Calculated properties

Q: What does DFT (PBEsol) give for Ru3Ge2 in #187?
A: The atomic volume is 15.3 Å³/atom.

Q: What does DFT (PBEsol) give for SrAl2HfO6 in #123 (remark: without LO-TO splitting)?
A: The maximum zone-center phonon frequency (no LO-TO splitting) is 863 cm⁻¹.

Q: What does DFT (PBEsol) give for EuH2 in #136?
A: The maximum local spin moment is 6.537 μ_B and the E − E(Pnma) is 242.3 meV per atom.

Task: estimate the vdW-DF-C09 result for GeTi2O6 in #21 (at the lattice parameters of GeHf2O6) (remark: doubtful).
Answer: hole effective mass (harmonic mean over directions) 2.342 m_0

Task: estimate the DFT (PBE) result for fcc Co.
Answer: D(E) averaged from about 0.2 eV below to about 0.2 eV above E_F 1.183 states/eV per atom, ⟨v_F⟩ 3.717 10⁵ m/s, spin polarisation near the Fermi level -73.57 % and maximum local spin moment 1.730 μ_B
Experimentally, Co (cubic close-packed (fcc), nanocrystalline, Fm-3m) has an ordered moment of 1.8 μB (film, 21.6 nm, for Co, 300 K, SQUID magnetometry).

Task: estimate the DFT-LDA result for Mg6O5S in P2/m (-1.5% uniaxial strain along [010]).
Answer: calculated min. direct gap 1.608 eV

Q: What does DFT (PBE) give for OsFe5Pt2 in #65?
A: The D(E) averaged from about 0.2 eV below to about 0.2 eV above E_F is 1.214 states/eV per atom, the spin polarisation near the Fermi level is -1.94 % and the maximum local spin moment is 2.675 μ_B.

Task: estimate the DFT (PBE) result for FeRuCo6Si8 in #146.
Answer: maximum local spin moment 0.434 μ_B

Task: estimate the DFT (r2SCAN) result for InScO3 in #156 (ε_biax = +2.4% in the (11-20) plane).
Answer: CBM effective mass 0.36 m_0

Task: estimate the rev-vdW-DF2 result for Al2B2N3As in #160 (at 1 GPa).
Answer: lattice constant a 2.765 Å, c-axis lattice parameter 37.55 Å, mass density 3.858 g cm⁻³ and mean NN distance 1.750 Å

Q: What does DFT (PBEsol) give for ZrHf7Si8 in Pmmm?
A: The atomic volume is 17.1 Å³/atom.

Task: estimate the PET-OMAD-S (machine-learned potential) result for Ga3AlAs4 in #25 (ε_biax = +2% in the (100) plane) (remark: without LO-TO splitting).
Answer: maximum zone-center phonon frequency (no LO-TO splitting) 343 cm⁻¹

Q: What does DFT (r2SCAN) give for HfZr2TiO8 in #3 (shear strain of +1.5% between the [010] and [001] directions)?
A: The calculated min. direct gap is 3.438 eV.

Q: What does MACE-MPA-0 (machine-learned potential) give for BaCo2Bi2O in #123 (remark: without LO-TO splitting)?
A: The maximum zone-center phonon frequency (no LO-TO splitting) is 359 cm⁻¹.

Q: What does DFT (PBE) give for CdHgS2 in #156 (P3m1 chemical order, 50% hetero-pairs) (remark: doubtful: it includes the strain energy of another functional's geometry)?
A: The total energy minus that of the P3m1 configuration in which 33% of pairs are unlike is 0.518 meV per atom.

Q: What does PET-OMat-S+D3(BJ) (machine-learned potential) give for CsPbI2Br in Pmmm (started as P21/m)?
A: The atomic volume is 44.8 Å³/atom.
Measurements on CsPbI2Br (P21/m) find a volume of 48.16 Å³/atom (295 K, diffraction).